tetragonal LaBi₂O₄Br (No. 123) by CAM-B3LYP (remark: without LO-TO splitting) => ω_max(Γ) 534 cm⁻¹
rhombohedral CaMgAsI (No. 166) by r2SCAN+D3(BJ) (remark: without LO-TO splitting) => ω_max(Γ) 298 cm⁻¹
TiTaMnNi (F-43m) by MACE-MPA-0 (machine-learned potential) (remark: without LO-TO splitting) => ω_max(Γ) 225 cm⁻¹
BaHg2 (Imma) by HSE06 (remark: without LO-TO splitting) => ω_max(Γ) 97 cm⁻¹
tetragonal TaFePtPd (No. 119), biaxially strained by -1% in the (001) plane by PBEsol (remark: without LO-TO splitting) => ω_max(Γ) 184 cm⁻¹
rhombohedral TaInO₂ (No. 166) by HISS (remark: without LO-TO splitting) => ω_max(Γ) 499 cm⁻¹
trigonal SbGa₃P₂As₂ (No. 156), at a pressure of 4 GPa by HSE06 (remark: without LO-TO splitting) => ω_max(Γ) 385 cm⁻¹
CdIn2GeSbAs3 (Cm), -0.75% uniaxial strain along [010] by r2SCAN (remark: without LO-TO splitting) => ω_max(Γ) 250 cm⁻¹
cubic ZrAuCu₄ (No. 216), biaxially strained by +1.6% in the (111) plane by EAM (force field) (remark: without LO-TO splitting) => ω_max(Γ) 350 cm⁻¹
orthorhombic Cu₂SiS₃ (No. 36), ε_biax = +2.25% in the (010) plane, all other strains zero by r2SCAN (remark: without LO-TO splitting) => ω_max(Γ) 530 cm⁻¹
hexagonal Cu₅Si (No. 189), uniaxial [112̄0] strain of -2% by HSE06 (remark: without LO-TO splitting) => ω_max(Γ) 278 cm⁻¹
monoclinic MgSnO₃ (No. 11) by PBEsol (remark: without LO-TO splitting) => ω_max(Γ) 698 cm⁻¹
BaSr3O4 (Pm-3m), -1% biaxial strain in the (001) plane by optB88-vdW (remark: without LO-TO splitting) => ω_max(Γ) 323 cm⁻¹
tetragonal PdCu₂In (No. 123) by PET-OMAD-S (machine-learned potential) (remark: without LO-TO splitting) => ω_max(Γ) 210 cm⁻¹
γ-CuTi-type TiAg by EAM (force field) (remark: without LO-TO splitting) => ω_max(Γ) 258 cm⁻¹
B2 CoSi, +1% axial strain along [001] at fixed cross-section by HSE06 (remark: without LO-TO splitting) => ω_max(Γ) 270 cm⁻¹; vs experiment: unstrained CoSi (P213): highest zone-centre phonon 420 cm⁻¹ (single crystal, infrared reflectivity)
cubic MgTaRuIr (No. 216) by r2SCAN (remark: without LO-TO splitting) => ω_max(Γ) 333 cm⁻¹
tetragonal ordered Mg₀.₂Zn₀.₈Se (No. 119), biaxially strained by -3% in the (001) plane by r2SCAN (remark: without LO-TO splitting) => ω_max(Γ) 356 cm⁻¹
rhombohedral BaCuSn₂ (No. 166) by HSE06 (remark: without LO-TO splitting) => ω_max(Γ) 161 cm⁻¹
orthorhombic AgAuCuTaTe₄ (No. 16) by PET-MAD-S 1.6 (machine-learned potential) (remark: without LO-TO splitting) => ω_max(Γ) 208 cm⁻¹
L21 Co₂FeAl, biaxially strained by -2% in the (001) plane by PBEsol (remark: without LO-TO splitting) => ω_max(Γ) 373 cm⁻¹
HfNi6Al (P4/mmm) by PET-OMat-S (machine-learned potential) (remark: without LO-TO splitting) => ω_max(Γ) 330 cm⁻¹
hexagonal MgAgZn (No. 187) by PBEsol (remark: without LO-TO splitting) => ω_max(Γ) 205 cm⁻¹
TaAl2 (P6/mmm) by r2SCAN (remark: without LO-TO splitting) => ω_max(Γ) 385 cm⁻¹